Calculated properties

DFT (r2SCAN) gives h-magnesium oxide (remark: doubtful: it includes the strain energy of another functional's geometry) a ΔHf of -2.98 eV/atom. In the lab, MgO (Fm-3m) shows a formation enthalpy of -601.6 kJ/mol (298 K, microcrystal).

GLLB-SC predicts that ordered Ge1.5Si1.5N4 (space group No. 9) (biaxially strained by -0.5% in the (100) plane) has a calculated Eg of 5.29 eV.

MACE-MPA-0 (machine-learned potential) predicts that palladium ditelluride (space group No. 164) (at a pressure of 6 GPa) has a volume of 23.2 Å³ per atom. Experiment gives PdTe2 (P-3m1) at ambient pressure a volume of 23.90 Å³/atom (113 K, diffraction).

r2SCAN+rVV10 predicts that barium monoferrite (BaFe2S4) (space group No. 87) (remark: doubtful) has an electron band mass of 3.20 m₀.